First-principles data

Task: estimate the LDA result for ScSb3Se4Te2 (R3m) (+1% biaxial strain in the (0001) plane).
Answer: average volume per atom 27 A^3/atom

Q: What does WC give for L11 NiCu?
A: The average volume per atom is 11 A^3/atom.

Q: What does GGA-PBE give for Cd6S3Se2Te (P3m1)?
A: The average volume per atom is 29 A^3/atom.

Task: estimate the GGA-PBE result for BaSr2MgSi2O8 (P-3m1).
Answer: average volume per atom 13 A^3/atom

Q: What does GFN1-xTB (tight binding) give for Ge2Sn (P-3m1)?
A: The average volume per atom is 27 A^3/atom.

Q: What does PET-MAD-S 1.6 (machine-learned potential) give for InBAl2N4 (P3m1)?
A: The average volume per atom is 11 A^3/atom.

Task: estimate the r²SCAN result for Ga7PAs6 (R3).
Answer: average volume per atom 22 A^3/atom

Q: What does PET-OMat-S+D3(BJ) (machine-learned potential) give for Y3InN4 (R-3m) (+1.2% biaxial strain in the (0001) plane)?
A: The average volume per atom is 14 A^3/atom.

Q: What does GGA-PBE give for α-aluminium hydride (-2% axial strain in the [0001] direction)?
A: The average volume per atom is 8 A^3/atom.
In the lab, unstrained AlH3 (Pnnm) shows a volume of 9.52 Å³/atom (293 K, diffraction).

Q: What does GGA-PBE give for Ru2IrNiSi8 (R3m) (at 20 gigapascals)?
A: The average volume per atom is 13 A^3/atom.

Task: estimate the MACE-MPA-0 (machine-learned potential) result for MgZn4O5 (R3m) (under biaxial strain of -2% in the (10-10) plane).
Answer: average volume per atom 12 A^3/atom

Q: What does LDA give for Sn2CSi5 (Cmm2) (at 3 gigapascals)?
A: The average volume per atom is 19 A^3/atom.